DFT results

compound; space group; case; functional; remark; result; measured
BeFeCoSi; F-43m; (110) surface, 9.4 Å film; DFT (PBEsol); doubtful; "mean distance to the nearest neighbour 2.280 Å; distance between the film's outermost nuclei 7.573 Å; shortest distance between two atoms 2.265 Å"; -
wurtzite AlP; P63mc; Sn substituting for Al, 1 in 18; MACE-MPA-0 (machine-learned potential); -; substitution energy 1.35 eV; -
Cd3Zn2S3Se2; R3m; (11-20) surface, 6.1 Å film; r2SCAN meta-GGA; -; electron affinity 3.82 eV; -
Sb2Te3; Pnma; -; MACE-MPA-0+D3(BJ) (machine-learned potential); without LO-TO splitting; highest zone-center phonon frequency 157 cm⁻¹; Sb2Te3 (R-3m): highest zone-centre phonon 166.4 cm⁻¹ (Raman)
TiGeSi(010) surface; P2₁/c; film thickness 7.3 Å; r2SCAN meta-GGA; -; density of states within about 0.2 eV of the Fermi level 0.709 states/eV per atom; -
Ti₃Se₄; P6₃/m; -; DFT (PBE); -; density of states within about 0.4 eV of the Fermi level 0.632 states/eV per atom; -
Ba2SrPbHf4O12; I4/mmm; -; DFT (PBE); -; volume 14.5 Å³ per atom; -
ordered Hf₀.₅Ti₀.₅Cl₄; P2; -; optB88-vdW; -; volume 25.1 Å³ per atom; -
KGaF₄(100) surface; I4̄m2; film thickness 14.9 Å; DFT (PBEsol); doubtful: the pseudopotential, basis or grid may have caused an error; surface energy -0.05 J/m²; -
MgHfB₄; Pmmm; neutral magnesium-on-hafnium antisite (MgHf), pure-element reservoirs, 24-atom supercell; PET-OMAD-S (machine-learned potential); -; formation energy 2.81 eV; -
ZrCoH₃(100) surface; Cmcm; film thickness 5.3 Å; DFT (PBE); -; surface energy 1.83 J/m²; -
HfTiAs2Br2; Pm; sheet, 1 layer; HSEsol; -; calculated smallest direct gap 1.944 eV; -
Ni(001) surface; -; film thickness 3.5 Å; DFT (PBE); -; "density of states within about 0.2 eV of the Fermi level 1.599 states/eV per atom; spin polarisation near the Fermi level -75.66 %; largest spin moment on one atom 0.692 μB"; -
RuCo(112̄0) surface; R3̄m; film thickness 7.7 Å; DFT (PBEsol); not the ground state; work function 4.53 eV; -
RuRh2Co2; I4/mmm; -; DFT (PBEsol); -; net magnetic moment 0.76 μB per atom; -
PtPdGe₂(100) surface; Pmn2₁; film thickness 7.4 Å; PET-MAD-S 1.6 (machine-learned potential); -; surface energy 1.25 J/m²; -
MnP-type PdSi; Pnma; neutral missing silicon atom (VSi), Si-rich limit, 32-atom supercell; PET-OMat-S (machine-learned potential); -; formation energy 0.73 eV; -
monoclinic NaN₃(100) surface; -; film thickness 14.8 Å; DFT (PBEsol); -; ionization potential 5.56 eV; -
NbPt₂Se₆; P3̄m1; -; GFN1-xTB (tight binding); -; density of states within about 0.4 eV of the Fermi level 0.914 states/eV per atom; -
SrEuSiGe₃; Imm2; -; DFT (PBEsol); -; volume 22.9 Å³ per atom; -
In₁₂P₆As₃Bi₂Sb; P1; -; GFN1-xTB (tight binding); -; volume 29.7 Å³ per atom; -
As₂Te₃; C2/m; substitutional lead impurity at the arsenic site (PbAs) (next to 6 Te), 1 of 12 replaced; DFT-LDA; doubtful: it includes the strain energy of another functional's geometry; substitution energy 0.04 eV; -
In₂GaP₂As; P3m1; substitutional lead impurity at the indium site (PbIn) (site 4 of 4), 1 of 12 replaced; PBE+D3(BJ); -; calculated gap between filled and empty levels 0.000 eV; -
Ir₃Rh; I4/mmm; neutral rhodium-on-iridium antisite (RhIr) (site 1 of 2), supercell of 32 atoms; DFT (PBEsol); -; "mean outward shift of the defect site's first shell of neighbours 0.002 Å; largest shift of a host atom 0.003 Å"; -